TiSn3S3Se5 in No. 6 by PET-OMat-S+D3(BJ) (machine-learned potential) -> shear modulus (Hill average) 18.73 GPa, Young's modulus (Hill average) 47.78 GPa, Poisson's ratio (Hill average) 0.275
ZrNbN2 in No. 164 by PET-OMat-S (machine-learned potential) -> shear modulus (Hill average) 123.0 GPa, Young's modulus (Hill average) 316.5 GPa, elastic constant C11 383.3 GPa, elastic constant C12 129.9 GPa, elastic constant C13 185.2 GPa, elastic constant C33 495.7 GPa
PbTi2SnO6 in No. 225 by MACE-MPA-0 (machine-learned potential) -> shear modulus (Hill average) 86.18 GPa, Young's modulus (Hill average) 223.4 GPa, elastic constant C11 295.8 GPa, elastic constant C12 126.5 GPa, elastic constant C44 87.22 GPa
GaTe in No. 160 by rev-vdW-DF2 -> shear modulus (Hill average) 15.84 GPa, Young's modulus (Hill average) 39.06 GPa, energy relative to the P-6m2 structure -1.39 meV/atom, Poisson's ratio (Hill average) 0.233
CuBiO2 in Pnma by MACE-MPA-0 (machine-learned potential) -> shear modulus (Hill average) 17.81 GPa, Young's modulus (Hill average) 49.68 GPa, Poisson's ratio (Hill average) 0.395, longitudinal speed of sound in a polycrystal 3.486 km/s, transverse speed of sound in a polycrystal 1.455 km/s, elastic Debye temperature 198.6 K
GaAlN2 in P3m1, on the lattice of InAlN2 by SevenNet-l3i5 (machine-learned potential) -> shear modulus (Hill average) 90.20 GPa, Young's modulus (Hill average) 206.7 GPa, elastic constant C11 235.3 GPa, elastic constant C12 49.96 GPa, elastic constant C13 22.49 GPa, elastic constant C33 218.5 GPa
Cs2FCl in No. 166 by DFT (PBE) -> shear modulus (Hill average) 6.98 GPa, Young's modulus (Hill average) 18.22 GPa, elastic constant C11 22.63 GPa, elastic constant C12 11.43 GPa, elastic constant C13 11.88 GPa
bcc Fe in Im-3m by PET-OMat-S (machine-learned potential) -> shear modulus (Hill average) 81.40 GPa, Young's modulus (Hill average) 199.9 GPa, elastic constant C11 203.6 GPa, elastic constant C12 81.94 GPa, elastic constant C44 98.91 GPa, Poisson's ratio (Hill average) 0.228 [experiment: shear modulus = 81.6 GPa (293 K), Young's modulus = 211 GPa (electrolytic iron), C11 = 241 GPa (α, 298 K), C12 = 141 GPa (α, single crystal), C44 = 116 GPa (bcc, 250 K), Poisson's ratio = 0.293 (293 K, soft)]
wurtzite CdSe in No. 186 by DFT (r2SCAN) -> shear modulus (Hill average) 14.87 GPa, Young's modulus (Hill average) 40.70 GPa, elastic constant C11 72.32 GPa, elastic constant C12 44.04 GPa, elastic constant C13 37.14 GPa [experiment: shear modulus = 15.3 GPa, Young's modulus = 50 GPa, C11 = 74.9 GPa (single crystal, 298 K), C12 = 45.2 GPa, C13 = 39.26 GPa (single crystal, 300 K)]
ZrTiV2Si4 in No. 47 by PET-MAD-S 1.6 (machine-learned potential) -> shear modulus (Hill average) 34.50 GPa, Young's modulus (Hill average) 95.37 GPa
Mg4GeSiO8 in P3m1 by SevenNet-l3i5 (machine-learned potential) -> shear modulus (Hill average) 59.93 GPa, Young's modulus (Hill average) 152.5 GPa, elastic constant C11 163.5 GPa, elastic constant C12 75.30 GPa, elastic constant C13 60.71 GPa, elastic constant C33 314.8 GPa
TiGe in No. 194 by MACE-MPA-0 (machine-learned potential) -> shear modulus (Hill average) 24.11 GPa, Young's modulus (Hill average) 66.50 GPa